Task: estimate the r²SCAN result for Si at the O position (Si_O) (4-fold site) in antiferrodistortive TiSrO3 (1 in 24) (remark: doubtful).
Answer: calculated largest eigenvalue gap in the neighborhood of the Fermi level 1.109 eV
When undoped TiSrO3 (perovskite, I4/mcm) is measured, the band gap is 3.22 eV (single crystal, 8 K, photoluminescence).

Q: What does B1WC give for AlB2P2As (C2, No. 5)?
A: The calculated largest eigenvalue gap in the neighborhood of the Fermi level is 1.368 eV and the calculated energy gap between occupied and unoccupied states is 1.368 eV.